Simulation summary

CrNbF6 in P4/mmm, #123, NM calculation by optB88-vdW -> average volume per atom 15.5 A^3/atom; vs experiment: CrNbF6 (I4/mmm): volume 16.22 Å³/atom (293 K, diffraction)
Zn2SiTe4 in I-42m, #121 by r2SCAN -> average volume per atom 30.3 A^3/atom
C18Br2F10N2S2 in P2_1/c, #14, at 2 GPa by r2SCAN+D3(BJ) -> average volume per atom 12.5 A^3/atom; vs experiment: C18Br2F10N2S2 (P21/c) at ambient pressure: volume 14.10 Å³/atom (110 K, diffraction)
tetragonal CsO2 in I4/mmm, +2.4% biaxial strain in the (001) plane by r2SCAN -> average volume per atom 24.1 A^3/atom; vs experiment: unstrained CsO2 (I4/mmm): volume 24.55 Å³/atom (diffraction)
Ca3RhCu in P2_1/m, #11, under biaxial strain of -0.8% in the (100) plane by PBEsol -> average volume per atom 23.5 A^3/atom
LuGeTe4 in Cmc2_1, #36, at 1.5 GPa by r2SCAN+rVV10 -> average volume per atom 29.4 A^3/atom
SnZrGe2O8 in P-42m, #111 by MACE-MPA-0 (machine-learned potential) -> average volume per atom 11.0 A^3/atom
LiPt2 in Fd-3m, #227 by LDA -> average volume per atom 16.1 A^3/atom; vs experiment: volume 18.29 Å³/atom (diffraction)